{"compound": "C15 ZrCo2", "space_group": "Fd-3m", "system": "+1% biaxial strain in the (001) plane", "method": "r²SCAN", "crystal density [g/cm^3]": 8.590, "⟨dNN⟩ [Å]": 2.552, "shortest center-to-vertex distance in the Co coordination polyhedron [Å]": 2.419, "longest Co–X distance (X = first-shell neighbor) [Å]": 2.443, "strain perpendicular to the (001) plane [%]": -0.954, "measured": "unstrained ZrCo2 (Fd-3m): density 8.46 g/cm³"}
{"compound": "V3Fe4", "space_group": "I4/mmm", "system": "(001) in-plane biaxial strain of +1%", "method": "PET-OMat-S (machine-learned potential)", "average volume per atom [Å^3/atom]": 12.2}
{"compound": "β-mercuric sulfide", "space_group": "F-43m", "method": "r2SCAN+D3(BJ)", "remark": "doubtful", "crystal density [g/cm^3]": 7.496, "measured": "density 7800 kg/m³ (metacinnabar)"}
{"compound": "MgCrH6", "space_group": "R-3", "method": "r²SCAN", "average DOS within approximately ±0.2 eV of the Fermi level [states/eV per atom]": 0.091, "degree of spin polarisation around EF [%]": 29.56, "largest atomic spin magnetic moment [Bohr magnetons]": 2.537}
{"compound": "Pb2AlNbO6", "space_group": "Fm-3m", "system": "+2.4% uniaxial strain along [110], other dimensions held", "method": "HSE", "remark": "doubtful", "electron band mass [m0]": 0.30}
{"compound": "IrCo2CuAl4", "space_group": "R-3m", "method": "DFT-LDA", "heat of formation [eV/atom]": -0.62}
{"compound": "Ni7Sn", "space_group": "P-6m2", "system": "(0001) in-plane biaxial strain of -3.6%", "method": "GGA-PBEsol", "average volume per atom [Å^3/atom]": 10.9}
{"compound": "C24H18NPS", "space_group": "P-1", "system": "at 2 GPa", "method": "DFT-LDA", "hole effective mass mh* harmonically averaged over directions [m0]": 3.425}
{"compound": "BaPb2", "space_group": "P6/mmm", "method": "WC", "average DOS within approximately ±0.2 eV of the Fermi level [states/eV per atom]": 0.629, "average band velocity magnitude at EF [10⁵ m/s]": 5.792}
{"compound": "AuLi4", "space_group": "I4/m", "method": "DFT-LDA", "incompressibility [GPa]": 40}
{"compound": "dihafnium silicide (Hf2Si)", "space_group": "I4/mcm", "system": "-1.5% strain applied along the [100] axis", "method": "OFR2", "average volume per atom [Å^3/atom]": 18.1}
{"compound": "SnPt2SSe5", "space_group": "P3m1", "system": "-3.6% biaxial strain in the (0001) plane", "method": "HSE06+D3", "average volume per atom [Å^3/atom]": 22.0}
{"compound": "pre-perovskite PbTiO3", "space_group": "I4/m", "system": "at 20 GPa", "method": "GGA-PBEsol", "hole effective mass mh* harmonically averaged over directions [m0]": 0.813}
{"compound": "ScNi2Zn", "space_group": "P4/mmm", "method": "r2SCAN+rVV10", "heat of formation [eV/atom]": -0.37}
{"compound": "NiCO3", "space_group": "R-3c", "system": "+1% uniaxial strain along [1-100]", "method": "GGA-PBEsol", "remark": "not the ground state", "net spin moment [μB per atom]": 0.40}
{"compound": "CuIn3P2Te2", "space_group": "P-4m2", "method": "DFT-LDA", "GH [GPa]": 26.11, "Hill Young's modulus EH [GPa]": 68.88, "elastic stiffness coefficient c11 [GPa]": 103.8, "elastic stiffness coefficient c12 [GPa]": 35.28, "elastic stiffness coefficient c13 [GPa]": 51.78, "elastic stiffness coefficient c33 [GPa]": 86.26}
{"compound": "NbRuIr2", "space_group": "P4/mmm", "method": "MACE-MPA-0 (machine-learned potential)", "softest optical mode frequency at q = 0 (negative if unstable) [cm⁻¹]": 120.7}
{"compound": "ScPd6In2", "space_group": "P-62m", "method": "r2SCAN-L", "average DOS within approximately ±0.2 eV of the Fermi level [states/eV per atom]": 0.409}
{"compound": "HfWO5", "space_group": "Cm", "method": "GAM", "remark": "doubtful", "hole effective mass mh* harmonically averaged over directions [m0]": 1.535}
{"compound": "W2MoSe6", "space_group": "P-6m2", "system": "at 1 GPa", "method": "optB88-vdW", "hole effective mass mh* harmonically averaged over directions [m0]": 0.908}
{"compound": "hafnium disulphide (HfS2)", "space_group": "P63/mmc", "method": "r2SCAN+D3(BJ)", "50th-percentile optical transition energy [eV]": 5.569}
{"compound": "TiReFe4", "space_group": "F-43m", "method": "PBEsol+DMFT", "highest long-lived on-site d-electron moment in the paramagnetic (PM) phase [Bohr magnetons]": 0.992, "largest unscreened (instantaneous) d-shell local moment [Bohr magnetons]": 2.052, "quasiparticle mass enhancement": 2.147}
{"compound": "Tl3AsS3", "space_group": "R3m", "system": "(0001) in-plane biaxial strain of -0.8%", "method": "SevenNet-0 (machine-learned potential)", "remark": "doubtful: it relaxed to a cell whose proportions differ from the given one's by over 8%", "average volume per atom [Å^3/atom]": 29.2, "measured": "unstrained Tl3AsS3 (R3m): volume 26.41 Å³/atom (diffraction)"}
{"compound": "MnRhCoGe", "space_group": "F-43m", "method": "GGA-PBEsol", "average DOS within approximately ±0.2 eV of the Fermi level [states/eV per atom]": 0.278, "average band velocity magnitude at EF [10⁵ m/s]": 5.868, "degree of spin polarisation around EF [%]": 86.64, "GH [GPa]": 79.90, "Hill Young's modulus EH [GPa]": 213.7, "elastic stiffness coefficient c11 [GPa]": 285.2}
{"compound": "Pt4AgPdPb2", "space_group": "I4/mmm", "method": "OFR2", "remark": "doubtful: it includes the strain energy of another functional's geometry", "heat of formation [eV/atom]": -0.10}
{"compound": "Sc4HfNi5", "space_group": "P4/mmm", "method": "MACE-MPA-0 (machine-learned potential)", "softest optical mode frequency at q = 0 (negative if unstable) [cm⁻¹]": 44.94}
{"compound": "ScTaPt4Ga2", "space_group": "P-6m2", "method": "r2SCAN+SOC", "average DOS within approximately ±0.2 eV of the Fermi level [states/eV per atom]": 0.411}
{"compound": "Rb2PbSn2Se4", "space_group": "C2/m", "method": "SOGGA11-X", "calculated smallest valence-to-conduction band gap at the same k-point [eV]": 2.607}
{"compound": "In3Al2Sb3As2", "space_group": "Cm", "system": "(001) in-plane biaxial strain of +2%", "method": "r2SCAN-L", "calculated smallest valence-to-conduction band gap at the same k-point [eV]": 0.333}
{"compound": "GeSi6C", "space_group": "Amm2", "method": "GGA-PBEsol", "average volume per atom [Å^3/atom]": 17.6}
{"compound": "AlSbSe", "space_group": "P21/m", "method": "r2SCAN+D3(BJ)", "incompressibility [GPa]": 20}
{"compound": "PdAl2F8", "space_group": "C2/m", "method": "vdW-DF3-opt1", "remark": "doubtful: it includes the strain energy of another functional's geometry", "heat of formation [eV/atom]": -2.64}